1. trigonal HfSiC2 in P3m1, trigonal: GW (G0W0@PBE) theoretical direct gap E_g,dir 1.345 eV
2. cubic Al4PN3 in P-43m, cubic: RPBE cell volume per atom 13.0 Å³ per atom
3. trigonal YAl3N4 in P3m1, trigonal, constrained to the InAl3N4 lattice: DFT (PBE) (remark: without LO-TO splitting) maximum zone-center phonon frequency (no LO-TO splitting) 824 cm^-1
4. AlN in P63/mmc: HSE06@PBE theoretical direct gap E_g,dir 3.840 eV; vs measured: AlN (F-43m): smallest direct gap = 5.93 eV (film, spectroscopic ellipsometry)